Nb3Te4 [No. 176] | DFT-PBEsol | compression modulus: 69 GPa [experiment: bulk modulus 70 GPa (synchrotron powder X-ray diffraction in a diamond anvil cell)]
ZnGeN2 (zinc germanium nitride) [No. 160] | PET-MAD-S 1.6 (machine-learned potential) | compression modulus: 160 GPa
Ti2ZrS6 [No. 164] | PBE+D3(BJ) | compression modulus: 42 GPa
Zn4TeO7 [No. 216] | MACE-MPA-0 (machine-learned potential) | compression modulus: 116 GPa
InAlTe3 [R-3] | PET-OMAD-S (machine-learned potential) | compression modulus: 51 GPa
L10 TiGa | WC | compression modulus: 124 GPa
Li2NiH4 [No. 139], lattice fixed to that of Li2PdH4 | DFT-PBEsol | compression modulus: 21 GPa
Nb2HfN3 [No. 12] | PET-MAD-S 1.6 (machine-learned potential) | compression modulus: 248 GPa